Calculated properties

crystal & space group & case & theory & remark & result & experiment \\
\hline
Sr$_{3}$Al$_{2}$As$_{3}$P & C2 & ε_[100] = -1.2%, uniaxial & HSE06 & - & lowest optical phonon frequency at Γ (imaginary shown as negative) 57.62 cm-1 & - \\
scandium aluminum silicide ScAlSi & Cmcm & - & rSCAN & - & average DOS within approximately ±0.2 eV of the Fermi level 0.291 states/eV per atom & - \\
Hf-Co-In compound HfCo$_{2}$In & Fm-3m & - & PBEsol+SOC & - & net spin moment 0.26 μB per atom & - \\
strontium mercury iodide Sr$_{2}$HgI$_{4}$ & R-3m & - & rVV10 & - & hole effective mass (harmonic mean over directions) 0.694 mₑ; G$_{H}$ 5.95 GPa; E$_{Hill}$ 15.43 GPa; c$_{11}$ 23.26 GPa; c$_{12}$ 7.34 GPa & - \\
Sc-Ga compound ScGa$_{2}$ & P6/mmm & - & HSE06 & - & average volume per atom 17.7 Å^3/atom & ScGa2 (Imma): volume 18.06 Å³/atom (diffraction) \\
zirconium ruthenium aluminum nitride Zr$_{4}$RuAlN$_{2}$ & P-6m2 & - & HSE06 & doubtful: it includes the strain energy of another functional's geometry & ΔH$_{f}$ -1.12 eV per atom & - \\
SnBiO$_{2}$Br & I4mm & - & LDA & - & ΔH$_{f}$ -1.53 eV per atom & - \\
AgIn2AsS2 & I-4m2 & at 1 GPa & PBEsol+D3 & - & average volume per atom 24.7 Å^3/atom & - \\